First-principles data

V₄Ni₄SnSi₃ (P4̄3m, #215); LDA; calculated band gap 0.00 eV
TiAl2 (Cmmm), +1% uniaxial strain along [010]; PBE; lowest optical phonon at the zone centre (negative if imaginary) 209.5 cm⁻¹
Ti3CN2 (P-3m1); PBEsol; density of states within about 0.2 eV of the Fermi level 0.371 states/eV per atom
ilmenite CdTiO₃ (R3̄, #148); LDA; calculated smallest direct gap 3.168 eV; vs lab value: CdTiO3 (R-3): band gap = 3.98 eV (film, 125.07 nm, UV-Vis transmission)
NiSi (Pmmn), -2.4% uniaxial strain along [010]; MACE-MPA-0 (machine-learned potential) (remark: doubtful: it relaxed to a cell whose proportions differ from the given one's by over 8%; without LO-TO splitting); highest zone-center phonon frequency 344 cm-1; vs lab value: NiSi (Pnma): highest zone-centre phonon = 398 cm⁻¹ (film, Raman scattering at room temperature)
Hf6CoNi3Si6 (Cm), +1.5% biaxial strain in the (001) plane; PBEsol; density of states within about 0.4 eV of the Fermi level 0.526 states/eV per atom; mean in-plane stress, positive in tension 5.054 GPa
cubic ZrP, at 2.5 GPa; optB88-vdW (remark: without LO-TO splitting); highest zone-center phonon frequency 322 cm-1
InSe, atomically thin sheet, -1.5% biaxial strain in its plane; PW91; calculated smallest direct gap 2.033 eV